Q: What does DFT-HSE06 give for copper germanium sulfide (Imm2, no. 44) (remark: doubtful)?
A: The calculated energy gap is 0.75 eV.
In experiments on Cu2GeS3 (Cc), the band gap is 1.59 eV (exciton photoluminescence).

Task: estimate the DFT-HSE06 result for Y$_4$In$_2$O (yttrium indium oxide) (I4/mmm, no. 139).
Answer: calculated energy gap 0.00 eV